Compound, Space group, Theory, Lattice constant a [Å], Lattice constant b [Å], Lattice constant c [Å], experiment
orthorhombic HoCoO3, Pnma, optB88-vdW, 5.485, 7.354, 5.108, "a = 5.416, b = 7.375, c = 5.144 Å (diffraction, on the paper's own axes)"